Computed values

With PBE+U, we obtain for CsLiNiF6 (space group F-43m) (remark: doubtful) a reciprocal of the direction-averaged inverse hole effective mass of 6.471 m_e.
Calculations on trigonal Ga<sub>2</sub>AlN<sub>3</sub> (space group P3m1) (P3m1 ordering, 33% unlike pairs) with PBE yield a total energy minus that of the P3m1 configuration in which 17% of pairs are unlike of 0.834 meV per atom.
Calculations on orthorhombic PbSnSSe (space group Pmm2) with PBE yield a volume per atom of 28 A^3/atom.
With PBEsol, we obtain for orthorhombic ordered Ga<sub>0.5</sub>Al<sub>0.5</sub>As<sub>0.5</sub>Sb<sub>0.5</sub> (space group Pmm2) a volume per atom of 26 A^3/atom.
With PBE, we obtain for orthorhombic ordered NbW<sub>0.5</sub>Mo<sub>0.5</sub> (space group Pmm2) (at 12 GPa) an a of 3.176 Å, a b lattice parameter of 4.495 Å, a lattice parameter c of 9.017 Å, a mass per unit volume of 12.01 g/cm3, a mean NN distance of 2.733 Å and a d<sub>min</sub>(W–first shell) of 2.742 Å.
Calculations on trigonal SrGaAl<sub>2</sub>Si (space group P-3m1) (uniaxially strained by +2% along [1-100], zero transverse strain) with r²SCAN+SOC yield a mean density of states in a window of roughly ±0.2 eV centred on E<sub>F</sub> of 0.312 states/eV per atom.
With PET-OMat-S (machine-learned potential), we obtain for La2FeAlO6 (space group P4/mmm) (remark: without LO-TO splitting) a highest phonon wavenumber at q = 0 (without LO–TO splitting) of 680 cm-1.
With PW91, we obtain for L10 NiFe (space group P4/mmm) (+0.5% equibiaxial strain in (001)) a magnetic moment per atom of 1.6 Bohr magnetons per atom. Experiment gives unstrained Fe0.5Ni0.5 (alloy, Fm-3m) a saturation moment per atom of 1.65 μB (magnetisation).
Calculations on ThCr2Si2-type BaPd<sub>2</sub>As<sub>2</sub> (I4/mmm before relaxation) with PBEsol yield a mean density of states in a window of roughly ±0.2 eV centred on E<sub>F</sub> of 0.438 states/eV per atom and a total energy with respect to the P4/mmm structure of -3.14 meV per atom.
Calculations on 24R-ZnS (space group R3m) (uniaxial strain ∥ [0001]: -1%) with Stillinger-Weber (force field) yield a strain energy per atom of 0.414 meV per atom and a uniaxial tensile stress (negative in compression) of -0.711 GPa.
Calculations on MnP-type FeP with PW91 (remark: doubtful) yield a mean density of states in a window of roughly ±0.2 eV centred on E<sub>F</sub> of 0.230 states/eV per atom.
With optB88-vdW, we obtain for Pd5AuSn2 (space group Amm2) (at 8 GPa) a volume per atom of 16 A^3/atom.
Calculations on trigonal ZrTi<sub>2</sub>N<sub>3</sub> (space group P-3m1) (+3% equibiaxial strain in (0001)) with PBE yield a mean density of states in a window of roughly ±0.2 eV centred on E<sub>F</sub> of 0.382 states/eV per atom.
Calculations on tetragonal SnZnO<sub>2</sub> (space group P4mm) with PBE+D3(BJ) (remark: without LO-TO splitting) yield a highest phonon wavenumber at q = 0 (without LO–TO splitting) of 518 cm-1.
With PBE, we obtain for Cd5Se3Te2 (space group Imm2) (+2.25% shear strain between [100] and [001]) a strain energy per atom of 1.036 meV per atom and a shearing stress of 0.455 GPa.
Calculations on tetragonal Ta<sub>3</sub>SbO<sub>10</sub> (space group P4mm) with r²SCAN (remark: doubtful: it includes the strain energy of another functional's geometry) yield an E<sub>f</sub> of -2.5 eV/atom.
With PBE+D3(BJ), we obtain for CdI2-type HfSe<sub>2</sub> (strained +3% in shear between [11-20] and [0001]) a lowest Γ-point phonon frequency excluding acoustic modes (imaginary reported as negative) of 92.69 cm-1.
With PBE, we obtain for orthorhombic PtCoGeSi (space group Pmn2<sub>1</sub>) a mean density of states in a window of roughly ±0.2 eV centred on E<sub>F</sub> of 0.267 states/eV per atom.
Calculations on monoclinic SnPtS<sub>4</sub> (space group P2/m) with PBE yield an average electron effective mass of 0.58 m_e.
Calculations on orthorhombic Ba<sub>3</sub>TaTi<sub>2</sub>O<sub>9</sub> (space group Cmmm) (uniaxially strained by +1% along [001], zero transverse strain) with PBEsol yield a mean NN distance of 2.155 Å, a d<sub>min</sub>(Ti–first shell) of 1.978 Å and a maximum first-shell Ti–neighbour separation r<sub>max</sub> of 2.045 Å.
Calculations on cubic TaZn<sub>2</sub> (space group Fd-3m) with MACE-MPA-0 (machine-learned potential) yield an E<sub>f</sub> of -0.1 eV/atom.
With PBE, we obtain for a sheet of InSbSe2Te a workfunction of 5.4 eV.
Calculations on tetragonal ordered In<sub>0.5</sub>Ga<sub>0.5</sub>O (space group P4mm) with rev-vdW-DF2 yield a mean density of states in a window of roughly ±0.2 eV centred on E<sub>F</sub> of 0.228 states/eV per atom.
With HSE06@PBE, we obtain for Li2Sn2O5 (space group Ccc2) a calculated E<sub>g</sub> of 3.6 eV.